Calculated properties

crystal & symmetry & system & method & remark & result & measured \\
\hline
Ca3Cd2Cu2As4 & P-3m1, no. 164 & -2.25% biaxial strain in the (11-20) plane, other dimensions held & r²SCAN & - & mean distance to the nearest neighbour 2.645 Å; shortest distance from Cd to its first shell of neighbours 2.624 Å; longest distance from Cd to its first shell of neighbours 3.076 Å & - \\
fluorite-type PtAl2 & Fm-3m & - & EAM (force field) & - & volume 16.9 Å³ per atom & volume = 17.20 Å³/atom (diffraction) \\
Ba6MgZnSe8 & R32, no. 155 & - & HISS+SOC & - & computed smallest direct gap 2.851 eV; shear modulus (Hill average) 21.01 GPa; Young's modulus (Hill average) 53.24 GPa; elastic constant C11 73.17 GPa; elastic constant C12 24.71 GPa; elastic constant C13 20.28 GPa & - \\
NaNbS2 & P-6m2 & - & HSE03 & - & computed band gap 0.84 eV & - \\
LaAg2Al2 & I4/mmm, no. 139 & at 1.5 GPa & r²SCAN & - & volume 21.1 Å³ per atom & - \\
L12 FePd3 & Pm-3m, no. 221 & - & PBEsol+DMFT & - & largest lasting moment of a d shell in the paramagnet 3.013 μB; largest instantaneous moment of a d shell 3.118 μB & - \\
B2 MnPd & Pm-3m & +2% biaxial strain in the (110) plane & PBEsol & not the ground state; doubtful & mean Fermi velocity 4.994 10⁵ m/s; energy relative to the unstrained cell 8.205 meV/atom & - \\
NaSbSe2 & R-3m, no. 166 & on the lattice of NaGdSe2 & r²SCAN & without LO-TO splitting & highest zone-center phonon 186 cm⁻¹ & - \\
Mn3Al2Sn & P-3m1 & - & r²SCAN & - & volume 15.2 Å³ per atom & - \\
CdBiS2I & C2/m & - & PET-OMat-S (machine-learned potential) & - & shear modulus (Hill average) 12.99 GPa; Young's modulus (Hill average) 33.18 GPa; Poisson's ratio (Hill average) 0.278; longitudinal speed of sound in a polycrystal 2.644 km/s; transverse speed of sound in a polycrystal 1.467 km/s; elastic Debye temperature 159.8 K & - \\
B2 ZrRu & Pm-3m, no. 221 & - & WC & - & density of states within about 0.4 eV of the Fermi level 0.383 states/eV per atom & - \\
Na2Pb2S3 & C2/m, no. 12 & - & r²SCAN+rVV10 & - & volume 28.0 Å³ per atom & - \\
Sn6SiO8 & F-43m, no. 216 & - & HSE06 & without LO-TO splitting & highest zone-center phonon 833 cm⁻¹ & - \\
PtCuAl2 & I-4m2, no. 119 & - & vdW-DF & - & volume 14.7 Å³ per atom & - \\
RhCo2Sn & P4/mmm, no. 123 & - & HSEsol & - & volume 13.9 Å³ per atom & - \\
YZrZn2 & Amm2 & - & PET-MAD-S 1.6 (machine-learned potential) & - & shear modulus (Hill average) 31.03 GPa; Young's modulus (Hill average) 81.18 GPa; Poisson's ratio (Hill average) 0.308; longitudinal speed of sound in a polycrystal 4.248 km/s; transverse speed of sound in a polycrystal 2.236 km/s; elastic Debye temperature 270.7 K & - \\